First-principles data

AlAsPSb in R3m
functional: GGA-PBEsol
remark: without LO-TO splitting
top zone-centre optical mode: 395 1/cm

BaIn2O4 in I41/amd, on the lattice of BaAu2O4
functional: GGA-PBEsol
remark: without LO-TO splitting
top zone-centre optical mode: 608 1/cm

BCu2GaTe4 in I-4, -0.5% [100] uniaxial strain
functional: HSE06
computed min. direct gap: 1.862 eV

BiGaO3 in R3c
functional: r²SCAN
atomic volume: 12.1 Å³/atom

intermetallic BaSrAg4 in Immm
functional: HSE06
atomic volume: 29.2 Å³/atom

GeLaPRu2 in I4mm, +2% isotropic strain within the (001) plane
functional: mBEEF
density of electronic states g(E) within roughly 0.2 eV on either side of the Fermi level: 0.392 states/eV per atom
strain energy: 12.87 meV per atom
average in-plane normal stress (+ tensile, − compressive): 5.798 GPa

lutetium bismuth oxide LuBiO4 in C2/c
functional: MVS
conduction-band effective mass: 0.32 m_0

intermetallic Ti5Ru in Cmmm, +1% [100] uniaxial strain
functional: CHGNet 0.3.0 (machine-learned potential)
remark: doubtful: it relaxed to a cell whose proportions differ from the given one's by over 8%
atomic volume: 16.5 Å³/atom

sodium lutetium ruthenium hydride NaLuRuH6 in F-43m, +2.25% shear, axes [110] and [001]
functional: r²SCAN
ε(0): 12.4

Cd4PbSTe4 in R3m
functional: TASK
conduction-band effective mass: 0.32 m_0

scandium niobate in C2/c, cell parameters taken from LuNbO4
functional: HSE06
computed bandgap energy: 4.90 eV
experiment: unstrained ScNbO4 (monoclinic wolframite-type, P2/c): band gap 4.8 eV (powder, UV-vis diffuse reflectance)

HP-Bi2O3 in P31c
functional: r2SCANh+SOC
atomic volume: 16.1 Å³/atom
experiment: Bi2O3 (P-421c): volume 16.91 Å³/atom (diffraction)